Calculations on Ca2 F2 O1 (Cmmm, orthorhombic) with HSE06@PBE yield a computed minimum direct band gap of 5.147 eV.
Calculations on vaterite calcium carbonate (Ama2 model) (at 10 gigapascals) with GW (G0W0 from PBE) yield a computed minimum direct band gap of 8.194 eV.
Calculations on K1 P3 Sn3 (Pnma, orthorhombic) with PBEsol yield a computed minimum direct band gap of 1.089 eV.
Calculations on Hf1 O6 Sr2 Zr1 (Fm-3m, cubic) with HSE06 yield a computed minimum direct band gap of 5.091 eV.
With PBE+D3(BJ), we obtain for ordered SnS0.5Se1.5 (P-3m1, trigonal) (+1% strain applied along the [1-100] axis) a computed minimum direct band gap of 0.870 eV.
Calculations on ordered AlAs0.75Sb0.25 (Amm2, orthorhombic) (at the lattice parameters of Ga4As3Sb) with HSEsol yield a computed minimum direct band gap of 1.433 eV.
Calculations on HfZrSi2O8 (I-4m2) with PBE0@PBE yield a computed minimum direct band gap of 8.289 eV.
Calculations on Ag3 As1 Se3 (R3c, rhombohedral) (ε_biax = +1.5% in the (0001) plane, all other strains zero) with PBE yield a computed minimum direct band gap of 0.889 eV.
Calculations on ordered W0.5Mo0.5S2 (P-3m1, trigonal) with r2SCAN+rVV10 yield a computed minimum direct band gap of 1.648 eV. Measurements on W0.5Mo0.5S2 (alloy, P63/mmc) find a smallest direct gap of 1.85 eV (photoluminescence).
With HSE06, we obtain for Cu1 N2 Tl1 Zr1 (P-4m2, tetragonal) (at the lattice parameters of TlCuTiN2) a computed minimum direct band gap of 0.637 eV.
Calculations on ordered Hf0.5Zr0.5S2 (P2/m, monoclinic) (+2% isotropic strain within the (100) plane) with GW (G0W0 from PBE) yield a computed minimum direct band gap of 1.796 eV.
Calculations on rhombohedral Bi2Se3 (R-3m) with HSE06 yield a computed minimum direct band gap of 0.577 eV. As measured, Bi2Se3 (R-3m) has a band gap of 0.27 eV (tetradymite, 298 K).
Calculations on ordered Bi2S1.5Te1.5 (R3m, rhombohedral) with LDA yield a computed minimum direct band gap of 0.280 eV. Experiment gives Bi2S1.5Te1.5 (alloy, R-3m) a band gap of 0.2 eV (ARPES at 10-80 K).
With PBEsol, we obtain for CuPt-ordered In0.5Ga0.5As (+3.6% isotropic strain within the (0001) plane) (remark: doubtful: the gap is so narrow that the bands may be crossed or inverted) a computed minimum direct band gap of 0.217 eV. In the lab, unstrained In0.5Ga0.5As (alloy, F-43m) shows a band gap of 0.81 eV.
With GLLB-SC, we obtain for InGa2N3 (P3m1) a computed minimum direct band gap of 1.012 eV.
Calculations on GaInO3 (R-3) with PBE yield a computed minimum direct band gap of 1.643 eV. When GaInO3 (β-Ga2O3 type, C2/m) is measured, the band gap is 3.3 eV (approximate).
With GW (G0W0 from PBE), we obtain for fluorite calcium fluoride (+1% strain applied along the [001] axis) a computed minimum direct band gap of 10.93 eV. Experiment gives unstrained CaF2 (fluorite, Fm-3m) a smallest direct gap of 11.7 eV (single crystal, Γ15-Γ1 interband transition, above exciton peak, reflection spectra).
Calculations on Se4 Y2 Zn1 (P3m1, trigonal) (at 1.5 gigapascals) with HSE06 yield a computed minimum direct band gap of 1.268 eV.
With PBEsol, we obtain for TiO2 (titania) (P6_422, hexagonal) a computed minimum direct band gap of 3.501 eV. Experimentally, TiO2 (anatase, I41/amd) has a smallest direct gap of 3.5 eV.
Calculations on Sc6InN7 (Immm) with PBE yield a computed minimum direct band gap of 0.470 eV.
With GW (G0W0 from PBEsol), we obtain for GaAlN2 (Pmn21) (at 2 GPa) a computed minimum direct band gap of 4.469 eV.
With PBEsol, we obtain for SnCN2H5Br3 (Amm2) a computed minimum direct band gap of 0.802 eV.
Calculations on LiF (lithium fluoride) (Fm-3m, cubic) (+1.6% strain applied along the [001] axis) with PBEsol yield a computed minimum direct band gap of 9.039 eV. In experiments on unstrained LiF (Fm-3m), the band gap is 13.6 eV (direct).
Calculations on cubic strontium titanium oxide with PBEsol0 yield a computed minimum direct band gap of 4.279 eV. Experiment gives it a smallest direct gap of 3.85 eV (spectroscopic ellipsometry at room temperature).
With PBEsol0, we obtain for In1 S6 Sr2 V1 (Pmm2, orthorhombic) (at 4 gigapascals) a computed minimum direct band gap of 1.829 eV.
With HSE06, we obtain for MgSnN2 (magnesium tin nitride) (P3m1, trigonal) (at the lattice parameters of MgGeN2) a computed minimum direct band gap of 1.389 eV. As measured, unstrained MgSnN2 (alloy, Fm-3m) has a band gap of 2.3 eV.
With revPBE+D3, we obtain for Br1 Ga1 S1 (Pmmn, orthorhombic) (-3.6% strain along [010], no Poisson relaxation) a computed minimum direct band gap of 1.303 eV.
With PBE, we obtain for B7 N8 Sc1 (Amm2, orthorhombic) a computed minimum direct band gap of 1.919 eV.
Calculations on a two-dimensional crystal of Sb2 Sn1 Te4 (ε_biax = -1.5% in plane) with HSE06@PBE yield a computed minimum direct band gap of 0.949 eV.
With HSE06, we obtain for Fe1 O3 Sb1 (R3c, rhombohedral) (+1% isotropic strain within the (0001) plane) a computed minimum direct band gap of 3.164 eV and a largest local spin magnetic moment μ_spin of 4.122 μB.
With PBEsol, we obtain for alpha-germanium monotelluride (+1% isotropic strain within the (0001) plane) a computed minimum direct band gap of 0.477 eV.
With HSE06, we obtain for O6 Pb2 Sc1 Ta1 (Amm2, orthorhombic) a computed minimum direct band gap of 3.896 eV.